Computed values

We ran PBEsol on ZnBe3S3Te (space group R3m, no. 160) and found that its bulk modulus is 80 GPa.
We ran r2SCAN on Bi2Ca3Ba3SbH3 (space group R32, no. 155) and found that its conduction-band effective mass is 0.30 m₀.
We ran PET-OMat-S (machine-learned potential) on GeSi3C3Sn (space group Amm2, no. 38) and found that its E_f is 0.25 eV atom⁻¹.
We ran r2SCAN on Sn2GaMn6Si3 (space group Cmmm, no. 65) (at a pressure of 4 GPa) and found that its magnetization M is 0.86 μB per atom.
We ran r2SCAN on MgNaKSiS4 (space group I222, no. 23) and found that its one-third of the trace of the high-frequency dielectric tensor is 3.956 and its isotropically averaged refractive index n(λ → ∞) is 1.989.
We ran PBEsol on TbZnSn2 (space group P4/nmm) and found that its density of electronic states g(E) within roughly 0.2 eV on either side of the Fermi level is 1.949 states/eV per atom, its degree of spin polarisation around EF is -77.38 % and its largest atomic spin magnetic moment is 5.881 μB.
We ran PBEsol on AlGa2BAs4 (space group P3m1, no. 156) (at the lattice parameters of Ga2AlBP4) and found that its lowest zone-centre optic mode frequency (negative when imaginary) is 24.42 1/cm.
When In2RhPd (space group P4/mmm, no. 123) is calculated with PBEsol, the average volume per atom is 16.7 Å^3/atom.
Experimentally, unstrained InCuS2 (I-42d) has a highest zone-centre phonon of 328 cm⁻¹ (infrared spectroscopy). We ran PBEsol on CuAu-ordered InCuS2 (ε_biax = -1.5% in the (110) plane) (remark: without LO-TO splitting) and found that its highest Γ-point phonon frequency is 308 1/cm.
When MoNa3O3F3 (space group R3, no. 146) is calculated with r²SCAN+D3(BJ)-ATM, the one-third of the trace of the high-frequency dielectric tensor is 2.450, the isotropically averaged refractive index n(λ → ∞) is 1.565 and the linear birefringence (e-ray index minus o-ray index) is -0.091.
We ran r2SCAN on BVO4 (space group I4_1/amd, no. 141) and found that its θD^el is 1063 K.
We ran r2SCAN on VRbBr6 (space group C2/m, no. 12) and found that its average volume per atom is 34.4 Å^3/atom.
We ran PBEsol on ZnCdMg2S4 (space group Amm2, no. 38) and found that its average volume per atom is 22.2 Å^3/atom.
When VZn4PN6 (space group Cm, no. 8) is calculated with HSE06, the ρ_calc is 5.373 g cm⁻³, the average distance from each atom to its closest neighbor is 1.791 Å, the unit cell dimension a is 5.496 Å, the length of lattice vector b is 9.381 Å, the unit-cell edge length c is 5.125 Å and the lattice parameter β (conventional cell) is 90.21 °.
When TiHfSi (space group I4/mmm, no. 139) is calculated with r2SCAN (remark: without LO-TO splitting), the highest Γ-point phonon frequency is 351 1/cm.
When GaIn3P3As (space group Pm, no. 6) is calculated with HSE06, the lowest zone-centre optic mode frequency (negative when imaginary) is 59.51 1/cm.